First-principles data

Neutral Ga on the Nb site (Ga(Nb)) in lacunar spinel GaNb₄Se₈ (26-atom cell) was studied in DFT-PBE, where its mean outward displacement of first-shell atoms from the defect site equals 0.014 Å and its largest displacement of a host atom equals 0.147 Å. LaScTa₂O₈ (#8) was studied in PBE0, where its calculated maximum bandgap in the neighbourhood of the Fermi energy equals 5.681 eV and its calculated energy gap between occupied and unoccupied states equals 5.681 eV. Within DFT-PBE, N-site C (C(N)) (site 1 of 3) in YAl₄N₅ (#166) (5% C) (remark: doubtful: the moment doesn't fit the electron count, so bands are partly filled on this k-mesh) is found to have a total magnetization of the cell of 0.887 Bohr magnetons and a largest atomic spin magnetic moment of 0.370 Bohr magnetons. Within DFT-PBE, ordered Ta₀.₅Nb₀.₅C(112̄0) (#187) (9.3 Å film) is found to have a work function Φ of 4.07 eV. Within revPBE, Mn₂Fe₃(100) (#12) (10.4 Å film) (remark: doubtful) is found to have a calculated band gap of 0.00 eV. The (001) surface of CdO (Fm-3m) (7.1 Å film) was studied in hybrid DFT (HSE06), where its ionization energy equals 5.65 eV. Measurements on undoped Y2O3 (Ia-3) find a band gap of 5.6 eV (approximate). Y-site Hg (Hg(Y)) in Y₂O₃ (#167) (1 in 12) was studied in LAK, where its calculated maximum bandgap in the neighbourhood of the Fermi energy equals 3.155 eV and its calculated energy gap between occupied and unoccupied states equals 0.000 eV. Within DFT (r2SCAN), ordered TaW₀.₅Mo₁.₅(010) (#38) (6.9 Å film) (remark: doubtful: it includes the strain energy of another functional's geometry) is found to have a specific surface energy of 3.05 J/m2. Co₃Ru (#194) was studied in DFT-PBEsol, where its atomic volume equals 10.9 Å3/atom. A (001) thin film of Fe₃Ni₂ (about 13 Å thick ({100} on the underlying tetragonal axes)) was studied in DFT-PBEsol, where its magnetic moment per atom equals 1.83 μ_B/atom. Within PET-OMAD-S (machine-learned potential), CaInSb (R3m) is found to have an atomic volume of 30.5 Å3/atom. A (100) thin film of TiNiSi₂ (about 8 Å thick (on the ordered crystal's own axes), with Hf for the outermost Ti) was studied in DFT (r2SCAN), where its work function Φ equals 4.09 eV. Measurements on Ge (Fd-3m) find a vacancy formation energy of 192.9 kJ/mol. A neutral Ge vacancy in Ge (I41/amd) (under +0.5% of biaxial strain in the (001) plane, 32-atom cell, from the pure elements) was studied in MACE-MPA-0 (machine-learned potential), where its energy of formation equals 1.77 eV. Measurements on bulk BiOBr (P4/nmm) find a smallest direct gap of 3.0 eV (293 K, optical absorption). Within PBEsol+D3, a nanosheet of tetragonal BiOBr (#129) (1 layer) is found to have a calculated minimum direct band gap of 2.760 eV. Ag-site Au (Au(Ag)) in LaAgZnAs₂ (#156) (1 in 6) was studied in PET-OMAD-S (machine-learned potential), where its substitutional energy equals -0.04 eV. Within DFT (r2SCAN), the (11-20) surface of GaInO3 (R3c) (10.5 Å film) is found to have a specific surface energy of 1.42 J/m2. Within PBE+D3(BJ), a (11-20) film of AlBN2 (about 9 Å thick ({110} on the underlying cubic axes)) is found to have a calculated minimum direct band gap of 2.642 eV. Br substituting for Se (site 1 of 3) in Mo2Se3Te (P3m1) (under -3% of biaxial strain in the (0001) plane, 1 in 12) was studied in PBE+D3(BJ), where its substitutional energy equals 0.99 eV. Experiment gives MgSiO3 (R-3) a volume of 8.75 Å³/atom (diffraction). Within rigid-ion Morse (force field), akimotoite (MgSiO₃) (#148) is found to have an atomic volume of 9.3 Å3/atom. Experiment gives TlInTe2 (I4/mcm) a bulk modulus of 19.4 GPa (tetragonal TlSe-type (B37), powder, high-pressure synchrotron XRD). Within DFT-PBEsol, TlSe-type TlInTe₂ is found to have a bulk modulus B0 of 27 GPa. K₂PdF₆ (#225) was studied in DFT-PBEsol, where its calculated band gap equals 2.15 eV. A (001) thin film of GeO₂ (about 7 Å thick, with Si for the outermost Ge) was studied in DFT-PBE, where its electron affinity equals 6.99 eV. Measurements on RuSe2 (Pa-3) find a volume of 17.42 Å³/atom (diffraction). Within DFT-PBEsol, pyrite-type RuSe₂ is found to have an atomic volume of 17.3 Å3/atom. Within DFT-PBEsol, a (110) thin film of Ba₂YNbO₆ (about 9 Å thick) is found to have an electron affinity of 2.96 eV. Sn-site Mg (Mg(Sn)) in rock salt SnSb (#225) (1 in 16) was studied in DFT (r2SCAN), where its substitutional energy equals -0.38 eV. Within DFT (LDA), a sheet of BiSbTe3 (P21/m) (1 layer) is found to have an ionization energy of 5.34 eV. The (10-10) surface of Ge3Si (P63mc) (10.4 Å film, hydrogen-capped) was studied in r²SCAN+rVV10, where its ionization energy equals 4.60 eV. ordered Sn₀.₂₅Ge₀.₇₅(112̄0) (#160) (6.4 Å film, hydrogen-capped) was studied in DFT-PBE, where its ionization energy equals 4.66 eV. N-site S (S(N)) (next to 1 Nb and 5 Zr) in Zr₃NbN₄ (#65) (1 in 16) was studied in DFT-PBEsol, where its a equals 6.424 Å, its b equals 9.107 Å, its c equals 3.224 Å, its doped-site bond distance d_avg, averaged over the 6 nearest neighbours equals 2.454 Å and its volume change per atom equals 3.024 %. Within PBE+D3, a nanosheet of ordered GaSe₀.₂₅S₀.₇₅ (#8) (2 layers) (remark: doubtful) is found to have an ionization energy of 5.87 eV. Within PBE+D3(BJ), S-site N (N(S)) (site 3 of 8) in ZrSnS₄ (#156) (1 in 24) is found to have a calculated energy gap between occupied and unoccupied states of 0.311 eV. Within DFT (LDA), Sc₅InN₆ (#12) is found to have a calculated minimum direct band gap of 0.345 eV.